Computed values

Formula & Symmetry & experimental value & Functional & Result \\
\hline
rhombohedral TiF$_3$ & #167 & - & r2SCAN & maximum local magnetic moment 0.72 Bohr magnetons; saturation magnetization 0.20 T \\
Mg(NO3)2 & I-42d & Mg(NO3)2 (Pa-3): formation enthalpy = -188.72 kcal/mol (298 K) & PBE & ΔH$_f$ -0.9 eV per atom \\
Cs$_2$NaFe$_3$O$_6$ & #5 & - & r2SCAN & calculated density 4.45 g/cm^3; E$_{coh}$ 4.54 eV per atom \\
LiNbO$_3$ & #11 & LiNbO3 (R3c): shear modulus = 68 GPa, Young's modulus = 170 GPa & r²SCAN+rVV10 & modulus of rigidity 56.9 GPa; Young's modulus of elasticity 145 GPa \\
PbO & #63 & PbO (P4/nmm): smallest direct gap = 2.84 eV (300 K, optical absorption) & HSE06 & calculated min. direct gap 2.93 eV \\
EuPdZn & #62 & - & r2SCAN & maximum local magnetic moment 6.79 Bohr magnetons; saturation magnetization 1.32 T; magnitude of the spin polarisation P at the Fermi energy 42 %; lowest energy among non-FM spin configurations, referenced to FM 9 meV per magnetic atom \\
ScMn2Ni3Sb3 & Imm2 & - & r2SCAN & ΔH$_f$ -0.5 eV per atom \\
CoTa$_4$Te$_4$ & #83 & - & r²SCAN+rVV10 & calculated density 8.21 g/cm^3; decomposition energy (negative if stable) 18 meV per atom; E$_{coh}$ 5.76 eV per atom; N(E$_F$) 0.38 per eV per atom \\
LiThCu$_2$P$_2$ & #164 & - & r2SCAN & modulus of rigidity 51 GPa; Young's modulus of elasticity 120 GPa \\
YCo5P3 & Cmcm & - & r2SCAN & ΔH$_f$ -0.7 eV per atom \\
CrRuCl$_6$ & #146 & - & r²SCAN+U & calculated density 3.21 g/cm^3; decomposition energy (negative if stable) 6 meV per atom \\
Ti$_7$C$_4$O$_6$ & #166 & - & r²SCAN+rVV10 & incompressibility 103 GPa \\